DFT results

Pb2Mg2SSe3 in P4mm, +3% biaxial strain in the (110) plane, other dimensions held by SG4 => hole effective mass (harmonic mean over directions) 0.258 mₑ, total energy per atom referenced to zero strain 16.53 meV/atom, mean in-plane normal stress in the tension-positive convention 3.230 GPa
alpha-TeO2 in P41212, -2% uniaxial strain along [001] by TM => calculated energy gap 3.0 eV; vs lab value: unstrained TeO2 (P43212): band gap = 3.69 eV (powder, 295 K, diffuse reflectance)
hexagonal NbC (niobium monocarbide) in P6̄m2, #187, -0.8% [0001] uniaxial strain by SCAN => electronic density of states near the Fermi level (within about 0.2 eV) 0.794 states/eV per atom, ⟨vF⟩ 3.676 10⁵ m/s
orthorhombic ordered YSi₀.₅Ge₀.₅ in Amm2, #38 by r²SCAN => transverse wave speed cT in a polycrystalline solid 3.514 km/s, θD from the mean sound velocity 411.6 K
tetragonal Ir₈Zr in I4/mmm, #139 by MACE-MPA-0 (machine-learned potential) => modulus of rigidity (Hill average) 172.7 GPa, VRH Young's modulus 444.6 GPa, single-crystal elastic constant C11 601.9 GPa, single-crystal elastic constant C12 193.8 GPa, single-crystal elastic constant C13 255.8 GPa, single-crystal elastic constant C33 523.2 GPa
Cr5Ir in P4/mmm, at 8 GPa by PBEsol => volume change -2.625 %
BaSrTi2Sn4O12 in I4mm, -1% biaxial strain in the (001) plane by MVS => calculated energy gap 1.1 eV
CaGeH6 in R-3 by PBEsol => formation energy per atom 0.0 eV per atom
rhombohedral In (indium) in R3̄m, #166 by MACE-MPA-0 (machine-learned potential) => V/N 35 Å³/atom; vs lab value: In (I4/mmm): volume = 26.02 Å³/atom (diffraction)
tetragonal CuNpOP in P4/nmm, #129, +1.6% [001] uniaxial strain by PBEsol => V/N 14 Å³/atom; vs lab value: unstrained CuNpOP (P4/nmm): volume = 14.57 Å³/atom (100 K, diffraction)
tetragonal Cu₂FeNi₉ in P4/mmm, #123, -2.4% [001] uniaxial strain by PBEsol => net spin moment 0.6 Bohr magnetons per atom
Sr5Ag in P4/mmm, -1% biaxial strain in the (100) plane by HISS => electronic density of states near the Fermi level (within about 0.2 eV) 0.926 states/eV per atom, total energy per atom referenced to zero strain 0.883 meV/atom, mean in-plane normal stress in the tension-positive convention -0.333 GPa